Computed values

crystal & space group & system & functional & remark & magnetization M [μB/atom] & measured \\
\hline
chromium bromide Cr2Br5 & C2/c & - & DFT-PBE & - & 1.00 & - \\
VSe2 & - & sheet, -3% uniaxial strain along a shortest lattice vector & DFT-PBE & doubtful & 0.22 & - \\
intermetallic Gd4Mn3Ga8Sn8 & P4/mmm & - & PBE+U & - & 0.97 & - \\
Ni4MnGe3 & I4/mmm & on the lattice of Ni4MnCu3 & DFT-PBEsol & - & 0.39 & - \\
Co4NiAl5 & P4/m & - & PW91 & - & 0.10 & - \\
MnZnO2 & P3m1 & +1.5% biaxial strain in the (0001) plane & DFT-PBE & - & 1.24 & - \\
intermetallic Au2CoIn & P3m1 & - & DFT-PBE & - & 0.39 & - \\
intermetallic TiAu & Pm-3m & on the lattice of TiPt & TPSS & doubtful & 0.39 & - \\
CuCrOS & Pm & +2.4% shear strain between [010] and [100] & DFT-PBEsol & - & 0.00 & - \\
T′-Pr2CuO4 & I4/mmm & - & DFT-r2SCAN & - & 0.54 & - \\
intermetallic Mn2Fe2PdNi3 & Pmmm & - & AM05 & - & 1.83 & - \\
intermetallic CoPt3AgCd3 & P4mm & - & DFT-PBE & - & 0.21 & - \\
strontium calcium vanadium oxide SrCaV4O8 & Imm2 & - & PBE+U & - & 0.57 & - \\
magnesium chromium zirconium oxide Mg2Cr2Zr2O9 & P-3c1 & - & PBE+U & - & 0.00 & - \\
manganese tin nitride Mn4SnN4 & P-43m & on the lattice of Cu4SnN4 & DFT-PBEsol & doubtful & 0.81 & - \\
FeKAsO4 & P212121 & - & DFT-r2SCAN & - & 0.00 & - \\
intermetallic FeCoPdCu & Pmmm & +1.5% biaxial strain in the (001) plane & DFT-PBEsol & - & 1.24 & - \\
lithium gadolinium oxide Li5GdO4 & Pmmn & - & PBE+U & - & 0.70 & - \\
intermetallic IrRh2Co9 & P-62m & +2.25% biaxial strain in the (0001) plane & DFT-PBE & - & 1.42 & - \\
intermetallic RhCo & P-6m2 & +2% biaxial strain in the (0001) plane & DFT-PBEsol & - & 1.27 & - \\
VWSe2Te2 & P-6m2 & - & vdW-DF-C09 & - & 0.15 & - \\
intermetallic NiPt & R-3m & -1.2% uniaxial strain along [0001] & DFT (LDA) & - & 0.44 & unstrained Ni0.5Pt0.5 (alloy, Fm-3m): saturation moment per atom 0.22 μB (average moment per atom) \\
intermetallic MnFeCo3Pd3 & Pmmm & +4.5% shear strain between [100] and [001] & PW91 & - & 1.41 & - \\
intermetallic Al2Mo & Fm-3m & - & DFT-PBE & doubtful & 0.38 & - \\